| formula | space group | case | method | remark | result | expt. |
|---|---|---|---|---|---|---|
| TiO2-II | - | - | PBE0 | - | computed VBM–CBM gap 5.0 eV | TiO2 (Pbcn): optical gap = 3.18 eV (nanostructure, roughly, taken as an indirect gap, at an unstated temperature, by EELS and diffuse reflectance, on a nanocrystalline powder) |
| antifluorite Rb2Se (1 1 0) | Fm-3m | 23.0 Å film | MACE-MPA-0 (machine-learned potential) | - | specific surface energy 0.2 J m⁻² | - |
| TaSiC2 (11-20) | R3m | 8.0 Å film | GGA-PBE | doubtful: it includes the strain energy of another functional's geometry | specific surface energy 2.0 J m⁻² | - |
| ZnSiO3 | C2/m | neutral O vacancy (next to 3 Si and 1 Zn), 30-atom cell, from the pure elements | SevenNet-0 (machine-learned potential) | - | energy of formation 5.8 eV | - |
| BeCdSSe (11-20) | R3m | 7.7 Å film | PBE0@PBE | - | CBM depth below vacuum 3.1 eV | - |
| TlAlF4 | P4/mmm | O substituting for F (1-fold site), 3.12% O | GGA-PBEsol | - | computed widest DOS gap near the Fermi level E_F 3.397 eV; computed E_gap (HOMO-LUMO) 0.000 eV | - |
| ordered Hf0.75Zr0.25O2 | Pmm2 | Y incorporated on the Hf sublattice (site 1 of 2), 1 in 6 | SCAN | doubtful | total spin moment m_s of the cell 0.985 Bohr magnetons | - |
| Pt2Pd3 | Immm | - | SevenNet-l3i5 (machine-learned potential) | - | ΔH_f 0.0 eV per atom | - |
| Ti2PtPdSi2 | Pmn21 | - | GGA-PBE | - | lowest q = 0 optical phonon frequency ν_opt (minus sign if imaginary) 83.03 cm-1 | - |
| MoWPt3Au3 | I4mm | - | LDA | doubtful: it includes the strain energy of another functional's geometry | E_mix (ref. Mo2Pt3Au3 and W2Pt3Au3, both P4mm) -1.513 meV atom⁻¹ | - |
| SbI3Cl3F5 | P1 | - | LDA | doubtful | orientationally averaged effective hole mass (harmonic average) 5.128 mₑ | - |
| TiSi3C4 | P3m1 | - | LDA | - | orientationally averaged effective hole mass (harmonic average) 0.727 mₑ | - |
| Ga2Al3As2Sb3 | Cm | - | GGA-PBE | - | orientationally averaged effective hole mass (harmonic average) 0.278 mₑ; G_VRH 32.29 GPa; isotropic Young's modulus in the Voigt–Reuss–Hill (VRH) scheme 80.46 GPa | - |
| A15 Zr3Au | Pm-3n | neutral Au-on-Zr antisite, 32-atom cell, Zr-rich | GGA-PBE | doubtful: it includes the strain energy of another functional's geometry | energy of formation 1.1 eV | - |
| ZrSnS4 | P2/m | - | PBE+D3(BJ) | - | bulk modulus B_0 35 GPa | - |
| ordered Hf0.5Zr0.5O2 | Pban | - | B3LYP | - | computed VBM–CBM gap 6.2 eV | - |
| CuGaS2 | R-3m | Sn incorporated on the Ga sublattice, 1 in 7 | vdW-DF | - | electronic density of states near the Fermi level (within about 0.4 eV) 0.331 states/eV per atom | - |
| SnSi3Ge2N8 | Pm | - | PET-OMat-S+D3(BJ) (machine-learned potential) | - | ΔH_f -0.6 eV per atom | - |
| B2NP (11-20) | R3m | 7.2 Å film | GGA-PBEsol | - | specific surface energy 0.7 J m⁻² | - |
| ordered Si1.5Ge0.5C | I-4m2 | - | LDA | doubtful: it includes the strain energy of another functional's geometry | ΔH_f 0.2 eV per atom | - |
| MnGaSn (1 0 0) | P4/nmm | 10.1 Å film | MACE-MPA-0 (machine-learned potential) | - | specific surface energy 0.8 J m⁻² | - |
| Hf2ZrNb2S10 | - | Sb substituting for S (site 6 of 10) in a sheet, 5% Sb | LDA | - | electronic density of states near the Fermi level (within about 0.4 eV) 0.307 states/eV per atom | - |
| InGaPSb | R3m | - | PBE+D3(BJ) | - | electronic density of states near the Fermi level (within about 0.2 eV) 0.137 states/eV per atom | - |
| Mo2S3Se | Imm2 | Fe substituting for Mo (next to 2 S and 4 Se), 1 in 8 | rev-vdW-DF2 | - | total spin moment m_s of the cell 2.001 Bohr magnetons; maximum spin magnetic moment on a single atom 1.709 Bohr magnetons | - |
| Mg6P2SbAs | C2/m | - | PBE+D3(BJ) | doubtful: the cell and its end members may not have kept one structure | E_mix (ref. Mg3PAs and Mg3PSb, both Cmme) 3.444 meV atom⁻¹ | - |
| CoNi2Si6 (1 0 0) | Immm | 3.8 Å film | LDA | - | work function φ 4.9 eV | - |
| ZnO | P3m1 | neutral Zn vacancy, 36-atom cell | LDA | doubtful: the moment doesn't fit the electron count, so bands are partly filled on this k-mesh | total spin moment m_s of the cell 1.068 Bohr magnetons; maximum spin magnetic moment on a single atom 0.122 Bohr magnetons | - |
| TiCoSi (10-10) | P-62m | 15.5 Å film | LDA | - | electronic density of states near the Fermi level (within about 0.2 eV) 0.912 states/eV per atom | - |
| Zr2ScN3 | Immm | - | PET-OMat-S (machine-learned potential) | - | ΔH_f -1.9 eV per atom | - |
| ordered Sc0.8Al0.2N | R-3m | neutral antisite Al on the Sc sublattice (site 1 of 2), 40-atom cell | GGA-PBE | - | average outward movement of the atoms coordinating the defect site -0.074 angstrom; maximum atomic displacement in the host lattice 0.095 angstrom | - |
| O'3-NaNiO2 | C2/m | - | PET-OMat-S (machine-learned potential) | - | atomic volume 10 Å³ per atom | volume = 9.98 Å³/atom (diffraction) |
| tetragonal γ-LiAlO2 (0 0 1) | - | 9.4 Å film | GGA-PBEsol | - | specific surface energy 1.7 J m⁻² | - |